Calculated properties

## orthorhombic magnesium germanium nitride (Pna21), Se dopant on a Mg site (Se(Mg)), substituted fraction x = 1/8
DSH results
calculated widest gap near the Fermi level: 3.404 eV
calculated gap between filled and empty levels: 3.404 eV
measured: MgGeN2 (Pna21): band gap 4.28 eV (film, optical transmittance)